Calculated properties

formula; symmetry; case; theory; result; expt.
TiMnGa2 intermetallic; Cmmm; +0.75% equibiaxial strain in (001); PBEsol; "length of lattice vector a 5.400 angstrom; b lattice parameter 10.90 angstrom; lattice parameter c 3.849 angstrom; crystallographic density Dx 7.106 g/cm3; mean distance to the closest neighbouring atom 2.648 angstrom; minimum first-shell distance around Ga 2.630 angstrom"; -
AlB3N4; Amm2; -; rVV10; "length of lattice vector a 2.651 angstrom; b lattice parameter 13.18 angstrom; lattice parameter c 9.427 angstrom; crystallographic density Dx 2.328 g/cm3; mean distance to the closest neighbouring atom 1.518 angstrom"; -
ordered W0.5Mo0.5O3; P2_1/m; -; rev-vdW-DF2; CBM effective mass 0.51 m0; -
rutile hafnia; -; at 9 GPa; PET-OMat-S (machine-learned potential); relative enthalpy ΔH (vs. fluorite phase) 31.76 meV per atom; -
TaNbSb2; P1; P1 order with 56% unlike pairs; PBEsol; "crystallographic density Dx 10.38 g/cm3; mean distance to the closest neighbouring atom 2.771 angstrom; length of lattice vector a 6.597 angstrom; b lattice parameter 7.377 angstrom; lattice parameter c 8.275 angstrom"; -
Ag5PS4Cl2; Amm2; -; PET-OMAD-S (machine-learned potential); V/N 20.5 Å³/atom; volume = 21.53 Å³/atom (diffraction)
Co3Sn2S2; R-3m; -3% biaxial strain in the (11-20) plane; PET-OMat-S (machine-learned potential); V/N 15.2 Å³/atom; unstrained Co3Sn2S2 (R-3m): volume = 15.54 Å³/atom (diffraction)
fluorite cadmium(II) fluoride; Fm-3m; +1.6% equibiaxial strain in (111); HSE06@PBE; calculated band gap 4.89 eV; unstrained CdF2 (Fm-3m): band gap = 8.0 eV (approximate)
ordered MgS0.5Se0.5; P-4m2; uniaxial strain ε = -0.8% along [001]; PBE+D3(BJ); calculated Eg^dir 2.908 eV; -
strontium aluminum zirconium oxide (SrAl2ZrO6); R32; at 3 GPa; rigid-ion Morse (force field); V/N 10.2 Å³/atom; -
Hf3ZrS6Se2; Pm; +4.5% biaxial strain in the (001) plane, other dimensions held; optB86b-vdW; hole effective mass mh* harmonically averaged over directions 0.725 m0; -
yttrium rhenium ruthenium silicide (YReRu2Si2); Cmmm; -; PBE; "length of lattice vector a 5.579 angstrom; b lattice parameter 9.329 angstrom; lattice parameter c 3.782 angstrom; crystallographic density Dx 9.000 g/cm3; mean distance to the closest neighbouring atom 2.562 angstrom"; -
RuPt intermetallic; P-6m2; at 6 GPa; rev-vdW-DF2; calculated band gap 0.00 eV; -
barium ruthenium chromium oxide (Ba3Ru2CrO9); P6_3/mmc; -; PBE+U; V/N 13.5 Å³/atom; -
InGaAl2O6; Cm; -; PBE+D3(BJ); hole effective mass mh* harmonically averaged over directions 3.569 m0; -
lead cadmium telluride (PbCdTe2); I4/mcm; -; SevenNet-0 (machine-learned potential); softest optical mode frequency at q = 0 (negative if unstable) -49.26 cm-1; -